According to PBE, the (101) surface of BaMn2Sb2 in I4/mmm (8.4 Å film) (remark: not the ground state) has a net spin moment of 0.84 Bohr magnetons per atom.
At the PBEsol level, a (010) thin film of FeSb2 (thickness of about 13 Å, with substitution of the outermost Sb by P) shows a net spin moment of 0.19 Bohr magnetons per atom.
According to PBEsol, the (11-20) facet of CoRu in R-3m, No. 166 (9.0 Å thin film) (remark: doubtful) has a net spin moment of 0.69 Bohr magnetons per atom.
Measurements on Fe3Sn (P63/mmc) find a saturation moment per atom of 1.7 μB (single crystal, 2 K, SQUID magnetometry). According to LDA (VWN), Fe3Sn in P63/mmc has a net spin moment of 1.59 Bohr magnetons per atom.
According to PBE, a (110) thin film of CoFe (thickness of about 12 Å, with substitution of the outermost Fe by Pt) has a net spin moment of 1.79 Bohr magnetons per atom.
At the PBEsol level, the (001) facet of LiFeO2 in I41/amd, No. 141 (4.1 Å thin film) shows a net spin moment of 1.04 Bohr magnetons per atom.
According to PBEsol, TaCo2Ni in R-3m, No. 166 has a net spin moment of 0.04 Bohr magnetons per atom.
According to SCAN, CsCrAsPTe7 in P1, No. 1 has a net spin moment of 0.27 Bohr magnetons per atom.